DFT results

We ran r2SCAN+rVV10 on Cu₆InGe (space group #187) and found that its volume per atom is 13 Å^3/atom. When wurtzite AlN is calculated with r2SCAN, the volume per atom is 10 Å^3/atom. When AlN (P63mc) is measured, the volume is 10.43 Å³/atom (diffraction). When ZnAlAsS (space group #31) is calculated with r2SCAN, the volume per atom is 21 Å^3/atom. We ran r2SCAN on Ga₂Si₂O₇ (space group #12) and found that its volume per atom is 10 Å^3/atom. When Y₅ZrN₆ (space group #12) is calculated with r2SCAN, the volume per atom is 14 Å^3/atom. We ran r2SCAN on Zr2Si (space group I4/mcm) and found that its volume per atom is 19 Å^3/atom. In the lab, it shows a volume of 19.39 Å³/atom (diffraction). We ran r2SCAN on Sc₄AlN₃ (space group #194) and found that its volume per atom is 14 Å^3/atom. When Rh₇Ir₅ (space group #65) is calculated with r2SCAN, the volume per atom is 14 Å^3/atom. We ran r2SCAN on benitoite-type BaSi₄O₉ and found that its volume per atom is 12 Å^3/atom. When C49 HfGe₂ is calculated with r2SCAN, the volume per atom is 18 Å^3/atom. Measurements on it find a volume of 18.03 Å³/atom (diffraction). When Co4Al5Si (space group C2/m) is calculated with r2SCAN, the volume per atom is 13 Å^3/atom. When Co₃InSn₂ (space group #191) is calculated with PBEsol, the volume per atom is 16 Å^3/atom. We ran r2SCAN on Cu2GaBSe4 (space group I-4) and found that its volume per atom is 19 Å^3/atom. We ran r2SCAN+rVV10 on AlAsO4 (space group P3121) and found that its volume per atom is 13 Å^3/atom. In experiments on it, the volume is 13.68 Å³/atom (diffraction). We ran r2SCAN on hcp Y and found that its volume per atom is 34 Å^3/atom. Measurements on it find a volume of 33.01 Å³/atom (diffraction). We ran r2SCAN on Zr₂Nb₂C₃ (space group #12) and found that its volume per atom is 14 Å^3/atom.